Simulation summary

## CsSbO2 [C2/c]
HSE06 results
computed bandgap: 3.4 eV

## GeTeSe [P21/m]
HSE06 results
computed bandgap: 0.0 eV

## Li4Si3(BF4)4F12 [R3]
r²SCAN results
computed bandgap: 8.2 eV

## GeWO4 [C2/m]
HSE06 results
computed bandgap: 1.1 eV

## SrSc12S19 [P63/mmc]
HSE06 results
computed bandgap: 2.3 eV

## VWNi2 [Pm]
r²SCAN results
computed bandgap: 0.0 eV

## SiAs [Fd-3m], start: HSE06
GW (G0W0 from HSE06) results
computed bandgap: 3.0 eV
lab value: SiAs (C2/m): band gap 1.45 eV (powder, diffuse reflectance)

## ordered Cs2Te0.5S0.5 [I-4m2]
HSE06 results
computed bandgap: 1.7 eV

## Al3BC3 [P63/mmc]
HSE06 results
computed bandgap: 2.6 eV

## SmAgUO5 [R3m]
r²SCAN results
remark: 4f levels left out
computed bandgap: 2.1 eV

## HfSb [P213]
PBEsol results
computed bandgap: 0.0 eV

## Ni2HfO5 [Pbam]
HSE06 results
computed bandgap: 2.0 eV

## CoRuWTe6 [C2/m]
r2SCAN+rVV10 results
computed bandgap: 0.0 eV

## IrCdIn [Pmmm]
r2SCAN+rVV10 results
computed bandgap: 0.0 eV

## CaIn2TiO6 [R3]
r²SCAN results
computed bandgap: 3.4 eV

## Sc2Ge2TeF13 [P-1]
DD-RSH-CAM with spin-orbit coupling results
computed bandgap: 4.2 eV